Simulation summary

r2SCAN meta-GGA run on tetragonal Co-Pt compound CoPt8 (#139) finished: magnetisation = 0.37 T, spin polarisation at Fermi level = -16 %
r2SCAN meta-GGA run on tetragonal Ta-V-Rh compound Ta2VRh (#123) finished: magnetisation = 0.051 T, spin polarisation at Fermi level = 12 %
r2SCAN+U+rVV10 run on trigonal cesium calcium manganese bromide CsCaMn2Br8 (#147) finished: magnetisation = 0.27 T, spin polarisation at Fermi level = 100 %
r2SCAN+U run on trigonal sodium barium uranium chloride NaBaUCl6 (#163) finished: magnetisation = 0.12 T
r2SCAN+rVV10 run on Fr2LiYbI6 (Fm-3m) finished: magnetisation = 0.026 T, spin polarisation at Fermi level = -60 %
r2SCAN meta-GGA run on monoclinic francium rhenium fluoride Fr2ReF7 (#15) finished: magnetisation = 0.12 T
r2SCAN+U run on monoclinic Cr4OF11 (#3) finished: magnetisation = 0.70 T
r2SCAN meta-GGA run on tetragonal La-Ag-Zn compound La2AgZn (#123) finished: magnetisation = 0.035 T, spin polarisation at Fermi level = -2 %
r2SCAN+U+rVV10 run on monoclinic potassium mercury nickel chloride KHgNiCl6 (#5) finished: magnetisation = 0.048 T
r2SCAN meta-GGA run on ScTi2Zn9 (R-3m) finished: magnetisation = 0.19 T, spin polarisation at Fermi level = 0.0 %
r2SCAN+rVV10 run on monoclinic PuTl2I4Br2 (#12) finished: magnetisation = 0.13 T
r2SCAN meta-GGA run on tetragonal gadolinium scandium germanide GdScGe (#139) finished: magnetisation = 1.33 T, spin polarisation at Fermi level = 62 % [measured: net moment = 2.37 μB/atom (from the magnetisation at 70 kOe)]
r2SCAN+rVV10 run on rhombohedral cesium cerium yttrium sulfide Cs4CeY3S8 (#166) finished: magnetisation = 0.025 T
r2SCAN meta-GGA run on rhombohedral barium iridium boride Ba7Ir12B12 (#166) finished: magnetisation = 0.019 T, spin polarisation at Fermi level = -3 %
r2SCAN+U run on AgCoInF6 (P-31c) finished: magnetisation = 0.26 T
r2SCAN+U run on triclinic V5SbP6O24 (#1) finished: magnetisation = 0.054 T